First-principles data

- Ag5SbS4 [Cmc21], Mg substituting for Sb, 1 in 4: HSE06 calculated maximum bandgap in the neighbourhood of the Fermi energy 1.416 eV; vs experimental value: undoped Ag5SbS4 (stephanite, Cmc21): band gap = 1.6 eV
- tetragonal Na5LaW4O16 [I4_1/a, #88], Cd on the Na site (Cd_Na) (6-fold site), 1 in 10: HSEsol calculated maximum bandgap in the neighbourhood of the Fermi energy 4.267 eV, calculated energy of the lowest unoccupied state relative to the highest occupied state 1.105 eV, total spin magnetic moment of the cell 1 μ_B, largest atomic spin magnetic moment 0.213 μ_B
- monoclinic Zn2SSe [Cm, #8], neutral Se antisite on the S site (Se_S) (site 2 of 4), 32-atom cell: TPSSh calculated maximum bandgap in the neighbourhood of the Fermi energy 2.530 eV, calculated energy of the lowest unoccupied state relative to the highest occupied state 2.530 eV
- hexagonal yttrium indium oxide [P6_3cm, #185], P on the O site (P_O) (site 3 of 4), 1 in 18: HSE06 calculated maximum bandgap in the neighbourhood of the Fermi energy 1.240 eV, calculated energy of the lowest unoccupied state relative to the highest occupied state 1.240 eV, total spin magnetic moment of the cell 1 μ_B, largest atomic spin magnetic moment 0.440 μ_B; vs experimental value: undoped YInO3 (P63cm): band gap = 3.8 eV (powder, diffuse reflectance edge)
- trigonal Hf4S5Se3 [P3m1, #156], neutral missing Se atom (v_Se) (site 1 of 3), 36-atom cell: rVV10 (remark: doubtful: the moment doesn't fit the electron count, so bands are partly filled on this k-mesh) calculated maximum bandgap in the neighbourhood of the Fermi energy 0.359 eV, calculated energy of the lowest unoccupied state relative to the highest occupied state 0.000 eV
- monoclinic HgZnSSe [Cm, #8], neutral S antisite on the Se site (S_Se) (site 3 of 3), 48-atom cell: B1WC calculated maximum bandgap in the neighbourhood of the Fermi energy 0.689 eV, calculated energy of the lowest unoccupied state relative to the highest occupied state 0.689 eV
- trigonal Pb3Ga3Ge2SbO14 [P321, #150]: rSCAN calculated maximum bandgap in the neighbourhood of the Fermi energy 3.065 eV, calculated energy of the lowest unoccupied state relative to the highest occupied state 3.065 eV
- tetragonal Li2SrTa2O7 [I4/mmm, #139], S on the O site (S_O) (5-fold site), 1 in 14: HSE06 calculated maximum bandgap in the neighbourhood of the Fermi energy 3.038 eV, calculated energy of the lowest unoccupied state relative to the highest occupied state 3.038 eV; vs experimental value: undoped Li2SrTa2O7 (I4/mmm): band gap = 3.9 eV (powder, diffuse reflectance)